First-principles data

At the SevenNet-0 (machine-learned potential) level, Cu4CoNiSn2 (Amm2) (1 + 1 superlattice) shows a V/N of 13.8 Å³/atom. According to r²SCAN+D3(BJ), a sheet of Bi$_2$Se$_2$Te (bilayer, 0° twist, Se atop Se) has an interlayer binding energy of the bilayer of 0.176 J/m^2. According to HSE06, a sheet of MoTe$_2$ (molybdenum ditelluride) (bilayer, 0° twist, Te at the hollow site) has a calculated electronic band gap of 1.50 eV. At the PW91 level, Mo$_2$VTiN$_4$ (P-6m2) (1/1 superlattice) shows a density of states within about 0.4 eV of the Fermi energy of 0.331 states/eV per atom. As measured, VCsBr3 (P63/mmc) has an ordered moment of 1.87 μB (for V, neutron diffraction). According to PBEsol0, VCsBr$_3$ (P6$_3$/mmc) (remark: not the ground state) has a largest on-site spin moment of 2.668 μB. According to PBEsol, CoNiSi4 (P4/mmm) (1 + 1 superlattice) has a density of states within about 0.4 eV of the Fermi energy of 0.186 states/eV per atom. According to r²SCAN+D3(BJ), HgAlGaS4 (I-4) (1 + 1 superlattice) (remark: doubtful: it includes the strain energy of another functional's geometry) has an E$_f$ of -0.91 eV/atom. Measurements on Al0.5In0.5N (alloy, wurtzite, P63mc) find an optical gap of 2.56 eV (film, sputtered on sapphire, degenerate n-type 10^20-10^21 cm-3, Burstein-Moss shifted). At the LDA (VWN) level, AlInN2 (Cm) shows a calculated electronic band gap of 1.11 eV. According to PBEsol, Ba2ZrPbO6 (P4/mmm) (1 + 1 superlattice) has a V/N of 15.3 Å³/atom. At the r2SCAN level, GeSiO4 (Pmn21) (remark: doubtful: it includes the strain energy of another functional's geometry) shows an E$_f$ of -2.36 eV/atom. At the PBE0@PBE level, a sheet of InS (indium monosulfide) (bilayer, one layer rotated by 180°, S directly above S) shows an EA of 4.06 eV. According to PBEsol, Zn$_2$Co$_2$Ru$_2$SiGe (P-4m2) (1/1 superlattice) has a V/N of 12.0 Å³/atom.